Calculated properties

monoclinic Li2HgAl2S5 (#5); r²SCAN; bulk modulus 49 GPa
cubic Fr3SbTe3 (#198); r²SCAN+D4; bulk modulus 9 GPa
monoclinic hexaindium heptasulfide (#11); r²SCAN; bulk modulus 44 GPa
monoclinic K2PbSnBr2Cl4 (#14); r²SCAN+rVV10; bulk modulus 19 GPa
hexagonal NaLa3Zn4Sn4 (#187); GGA-PBEsol; bulk modulus 54 GPa
tetragonal CuGa5Se4 (#82); r²SCAN+rVV10; bulk modulus 47 GPa
tetragonal Hf4ZrC4 (#87); r²SCAN; bulk modulus 201 GPa
orthorhombic NaCaIr2O6 (#59); r²SCAN; bulk modulus 129 GPa
Cu(IO3)2 (P21); r²SCAN+U; bulk modulus 37 GPa
orthorhombic LuAl4 (#74); r²SCAN; bulk modulus 86 GPa
trigonal ScZr3Mn2Al6 (#156); r²SCAN; bulk modulus 107 GPa
orthorhombic BeSiP2 (#65); r²SCAN; bulk modulus 91 GPa
BaPbSnTeSe2 (P3m1); r²SCAN+rVV10; bulk modulus 46 GPa
Ti3N4 (P-3m1); r²SCAN; bulk modulus 279 GPa; vs observed: Ti3N4 (I-43d): bulk modulus 290 GPa (X-ray P-V equation of state in a diamond anvil cell)
hexagonal Ca3SbN (#194); r²SCAN; bulk modulus 54 GPa
tetragonal ordered MgTe0.2Se0.4S0.4 (#119); r²SCAN+rVV10; bulk modulus 51 GPa
rhombohedral Hf3Bi2N2 (#166); r²SCAN+D4; bulk modulus 71 GPa
monoclinic Co4NiPt4 (#12); r²SCAN; bulk modulus 226 GPa
MgPt2Sn3 (P42/mcm); r²SCAN; bulk modulus 104 GPa
Au2Al3Ge (Pn-3m); r²SCAN; bulk modulus 109 GPa
rhombohedral Ti3Sn2O8 (#166); r²SCAN; bulk modulus 35 GPa
triclinic Li4Cr5F30 (#2); r²SCAN+U+rVV10; bulk modulus 25 GPa
cubic TlBaBiTeO6 (#216); r²SCAN; bulk modulus 129 GPa
rhombohedral Mn9Al (#166); r²SCAN; bulk modulus 82 GPa
tetragonal KTi2W5Bi (#129); r²SCAN+rVV10; bulk modulus 63 GPa
tetragonal Y4O4TeF2 (#139); r²SCAN; bulk modulus 106 GPa
orthorhombic ordered LiTa0.5Nb0.5O2 (#38); r²SCAN+rVV10; bulk modulus 175 GPa
trigonal Zr4CuAl7 (#164); r²SCAN; bulk modulus 123 GPa
tetragonal LiSr2TcO6 (#87); r²SCAN; bulk modulus 99 GPa
triclinic PtW7O24 (#2); r²SCAN+U; bulk modulus 50 GPa
triclinic Na7Be8MnSiO4(AsO4)7 (#1); r²SCAN; bulk modulus 71 GPa
tetragonal Cs3SiF7 (#127); r²SCAN+rVV10; bulk modulus 32 GPa